[PBEsol] Pt3Se (space group Cmcm, No. 63): density of states within about 0.2 eV of the Fermi level = 0.718 states/eV per atom
[PBEsol] MnFe8Pt3Pd4 (space group P4mm, No. 99): density = 11.93 g/cm³, mean distance to the nearest neighbour = 2.630 Å, lattice constant a = 2.675 Å, lattice constant c = 29.43 Å, mean distance from the Pt site to its first shell of neighbours = 2.685 Å
[r2SCAN+SOC] VTa8 (space group I4/mmm), on the lattice of VMo8: density of states within about 0.2 eV of the Fermi level = 1.173 states/eV per atom
[HSE06] InGa5Al2As8 (space group C2, No. 5), pressure: 3 GPa: longest distance from Ga to its first shell of neighbours = 2.454 Å, change in volume = -3.807 %
[r2SCAN] CsSbTe2 (space group R3m, No. 160), [0001]–[11-20] shear strain: +3.6%: mean electron effective mass = 0.16 m_e
[r2SCAN] Ba2FePbO6 (space group P4/mmm, No. 123): density of states within about 0.2 eV of the Fermi level = 0.071 states/eV per atom, spin polarisation near the Fermi level = 51.31 %, largest spin moment on one atom = 3.393 μB
[LDA] Cl (space group Cmce, No. 64), pressure: 6 GPa: volume = 18.7 Å³/atom; vs measured: Cl (Cmce) at ambient pressure: volume = 28.86 Å³/atom (113 K, diffraction)
[PBEsol+DMFT] Ta2Ag9Ni (space group I4/mmm), I4/mmm order with 56% unlike pairs: computed band gap = 0.00 eV
[PBEsol] Mn5Fe2Pd7 (space group P4/mmm, No. 123), using the Mn5Fe2Ni7 cell parameters: net magnetic moment = 1.89 μB/atom
[optB86b-vdW] Ta6CrOsRu4 (space group Immm, No. 71), pressure: 6 GPa: computed band gap = 0.00 eV
[r2SCAN] Ge4SSe2Te (space group I-42m, No. 121): density of states within about 0.2 eV of the Fermi level = 0.406 states/eV per atom
[mBEEF] MgSiB4 (space group P6/mmm, No. 191): formation energy = 0.21 eV/atom
[LDA] PdSe (space group P63mc, No. 186): volume = 20.6 Å³/atom; vs measured: PdSe (P42/mbc): volume = 19.50 Å³/atom (153 K, diffraction)
[PET-OMat-S (machine-learned potential)] LaScPtFeZn4 (space group Amm2, No. 38): volume = 18.5 Å³/atom
[r2SCAN] Ba2Zn7In (space group P-4m2): volume = 22.9 Å³/atom
[HSE06] Pt2Si (space group I4/mmm, No. 139): density of states within about 0.2 eV of the Fermi level = 0.203 states/eV per atom, mean Fermi velocity = 12.78 10⁵ m/s